Simulation summary

[PET-MAD-S 1.6 (machine-learned potential)] SnSi5 in P3m1: average volume per atom = 22.4 A^3/atom
[r2SCAN] ZrBaO2Se in P4/mmm: average volume per atom = 19.7 A^3/atom
[PBEsol] B2 TiZn in Pm-3m: average volume per atom = 14.9 A^3/atom
[rVV10] cubic diamond (carbon): average volume per atom = 5.8 A^3/atom [expt.: volume 5.67 Å³/atom (293 K, diffraction)]
[PBE] BaSc2HfO6 in R32: average volume per atom = 13.6 A^3/atom
[MACE-MPA-0 (machine-learned potential)] VTi3HfN5 in Cm, -1% (100) biaxial strain: average volume per atom = 9.7 A^3/atom
[GFN1-xTB (tight binding)] titanium(III) nitride, +1.6% (111) biaxial strain: average volume per atom = 9.3 A^3/atom [expt.: unstrained TiN (Fm-3m): volume 9.49 Å³/atom (diffraction)]
[SevenNet-l3i5 (machine-learned potential)] HgCdO2 in P4/mmm: average volume per atom = 14.4 A^3/atom [expt.: HgCdO2 (C2/m): volume 15.04 Å³/atom (diffraction)]
[MACE-MPA-0 (machine-learned potential)] wurtzite aluminium arsenide in P6_3mc: average volume per atom = 23.5 A^3/atom [expt.: AlAs (F-43m): volume 22.67 Å³/atom (diffraction)]
[PBE] PdNi in R-3m: average volume per atom = 13.4 A^3/atom
[PET-OMAD-S+D3(BJ) (machine-learned potential)] InGaS2 in P-3m1, +1.5% biaxial strain in the (0001) plane: average volume per atom = 22.9 A^3/atom
[MACE-MPA-0 (machine-learned potential)] ThSi in P63/mmc, started as NiAs type: average volume per atom = 27.9 A^3/atom [expt.: ThSi (Pnma): volume 24.08 Å³/atom (diffraction)]